{"compound": "monoclinic CdAsP", "space_group": "C2, no. 5", "method": "LDA", "density of states within about 0.2 eV of the Fermi level [states/eV per atom]": 0.299}
{"compound": "tetragonal Mg2SnGeP4", "space_group": "I-4, no. 82", "method": "MACE-MPA-0 (machine-learned potential)", "bulk modulus [GPa]": 74}
{"compound": "monoclinic Co2Pt5Ni5", "space_group": "C2/m, no. 12", "method": "r2SCAN", "net moment [μB/atom]": 0.84}
{"compound": "orthorhombic CuSbTe2 (copper antimony ditelluride)", "space_group": "Cmmm, no. 65", "method": "PBEsol", "volume [Å³/atom]": 24.4}
{"compound": "CsCl-type LaIn", "method": "HSE06", "elastic constant C44 [GPa]": 44.03, "Poisson's ratio (Hill average)": 0.286, "longitudinal speed of sound in a polycrystal [km/s]": 3.534, "transverse speed of sound in a polycrystal [km/s]": 1.933, "elastic Debye temperature [K]": 204.7}
{"compound": "LaPtPdAl2", "space_group": "P4/nmm", "method": "PBEsol", "density of states within about 0.2 eV of the Fermi level [states/eV per atom]": 0.752}
{"compound": "tetragonal Ca4Ti3O10", "space_group": "I4/mmm, no. 139", "system": "at 10 GPa", "method": "r2SCAN", "volume [Å³/atom]": 11.3}
{"compound": "orthorhombic AgH2OCl", "space_group": "Pmma, no. 51", "method": "PET-MAD-S 1.6 (machine-learned potential)", "volume [Å³/atom]": 14.2}
{"compound": "orthorhombic Y4Sb3S", "space_group": "Pmm2, no. 25", "method": "r2SCAN", "volume [Å³/atom]": 28.7}
{"compound": "C2H6Hg2O6S2", "space_group": "C2/c", "system": "at 6 GPa", "method": "rVV10", "volume [Å³/atom]": 10.5}
{"compound": "orthorhombic TaW2B4", "space_group": "Immm, no. 71", "method": "r2SCAN", "density of states within about 0.2 eV of the Fermi level [states/eV per atom]": 0.292}
{"compound": "W2ZrPd4Ge2Si2", "space_group": "Immm", "method": "PET-OMat-S (machine-learned potential)", "bulk modulus [GPa]": 176}
{"compound": "Lu2Sc6SbAs7", "space_group": "Imm2", "method": "r2SCAN", "volume [Å³/atom]": 21.8}
{"compound": "trigonal Ga4Al4Se7S", "space_group": "P3m1, no. 156", "system": "+3% biaxial strain in the (0001) plane", "method": "HSE06+D3", "calculated smallest direct gap [eV]": 1.314, "energy relative to the unstrained cell [meV/atom]": 15.73, "mean in-plane stress, positive in tension [GPa]": 3.203}
{"compound": "monoclinic AsS2", "space_group": "C2/m, no. 12", "method": "DSH", "calculated smallest direct gap [eV]": 2.304}
{"compound": "orthorhombic IrPtNiSi3", "space_group": "Pmm2, no. 25", "system": "on the lattice of CoPtNiSi3", "method": "PBEsol", "mean distance to the nearest neighbour [Å]": 2.279, "mean distance from the Ir site to its 8 nearest neighbours [Å]": 2.438}
{"compound": "tetragonal LiSr2AgO4", "space_group": "P4/mmm, no. 123", "method": "LDA", "energy of formation [eV/atom]": -2.19}
{"compound": "epsilon-titanium(II) oxide", "method": "vdW-DF3-opt1", "remark": "doubtful: the average over energy may be far from the value at the Fermi level itself, and can even change the other way", "density of states within about 0.2 eV of the Fermi level [states/eV per atom]": 0.157}
{"compound": "hexagonal PdPtNi6", "space_group": "P-6m2, no. 187", "system": "spins ferromagnetic", "method": "r²SCAN-L", "energy of formation [eV/atom]": 0.01}
{"compound": "triclinic C3H7AsO2", "space_group": "P-1, no. 2", "method": "r²SCAN+D3(BJ)", "density [g/cm³]": 1.810, "mean distance to the nearest neighbour [Å]": 1.224, "lattice constant a [Å]": 5.830, "lattice constant b [Å]": 6.657, "lattice constant c [Å]": 7.745, "mean distance from the As site to its 2 nearest neighbours [Å]": 1.511}
{"compound": "tetragonal CuMoFe2Pt4", "space_group": "P4/mmm, no. 123", "system": "+1.5% biaxial strain in the (001) plane, other dimensions held", "method": "TM", "density of states within about 0.2 eV of the Fermi level [states/eV per atom]": 0.613, "spin polarisation near the Fermi level [%]": -17.70, "largest spin moment on one atom [μB]": 3.042}
{"compound": "monoclinic RhGeS", "space_group": "P21/c, no. 14", "system": "on the lattice of RhSnS", "method": "r2SCAN", "mean distance to the nearest neighbour [Å]": 2.450, "mean distance from the Ge site to its 4 nearest neighbours [Å]": 2.582}
{"compound": "hexagonal MnS2 (manganese disulphide)", "space_group": "P63mc, no. 186", "system": "-1.2% biaxial strain in the (0001) plane", "expt.": "unstrained MnS2 (Pa-3): band gap = 2.0 eV (approximate value quoted from Zhou et al.)", "method": "optPBE-vdW", "calculated band gap [eV]": 0.00}
{"compound": "orthorhombic Mg5TeSe4", "space_group": "Immm, no. 71", "method": "MACE-MPA-0 (machine-learned potential)", "bulk modulus [GPa]": 58}